Simulation summary

Task: estimate the MACE-MPA-0 (machine-learned potential) result for Pb3HgTe4 (lead mercury telluride) [R3m] (remark: without LO-TO splitting).
Answer: highest zone-center phonon 128 cm⁻¹

Task: estimate the PET-OMAD-S (machine-learned potential) result for intermetallic Y4AgAl3 [Pmmm] (remark: without LO-TO splitting).
Answer: highest zone-center phonon 264 cm⁻¹

Task: estimate the PET-OMat-S (machine-learned potential) result for Al2CdTe2Se2 [C2] (remark: without LO-TO splitting).
Answer: highest zone-center phonon 344 cm⁻¹

Q: What does DFT-r2SCAN give for HfCdCu2Se2Te2 [Fmm2] ((001) plane strained biaxially by +0.5%) (remark: without LO-TO splitting)?
A: The highest zone-center phonon is 227 cm⁻¹.

Q: What does DFT-HSE06 give for intermetallic Ba4ZnCd [Cmmm] ((001) plane strained biaxially by -1.5%) (remark: without LO-TO splitting)?
A: The highest zone-center phonon is 96 cm⁻¹.

Task: estimate the DFT-PBEsol result for Ga6P3As2Sb [Pmm2] (remark: without LO-TO splitting).
Answer: highest zone-center phonon 358 cm⁻¹

Q: What does DFT-r2SCAN give for intermetallic CoIn2 [I4/mcm] (remark: doubtful; without LO-TO splitting)?
A: The highest zone-center phonon is 237 cm⁻¹.

Q: What does DFT-PBEsol give for Ta4ZrRh [P4/mmm] (remark: without LO-TO splitting)?
A: The highest zone-center phonon is 200 cm⁻¹.

Q: What does PET-OMAD-S (machine-learned potential) give for HgZn3S2Se2 [Amm2] (remark: without LO-TO splitting)?
A: The highest zone-center phonon is 295 cm⁻¹.

Q: What does DFT (LDA) give for high-temperature hexagonal Al2BaO4 (remark: without LO-TO splitting)?
A: The highest zone-center phonon is 991 cm⁻¹.

Task: estimate the BEEF-vdW result for TaTe4 (tantalum telluride) [P4/mcc] (remark: without LO-TO splitting).
Answer: highest zone-center phonon 171 cm⁻¹

Q: What does r2SCAN+rVV10 give for hexagonal BN (2 GPa) (remark: without LO-TO splitting)?
A: The highest zone-center phonon is 1371 cm⁻¹.
Measurements on BN (hexagonal layered (h-BN), P63/mmc) at ambient pressure find a highest zone-centre phonon of 1365 cm⁻¹ (powder, Raman spectroscopy).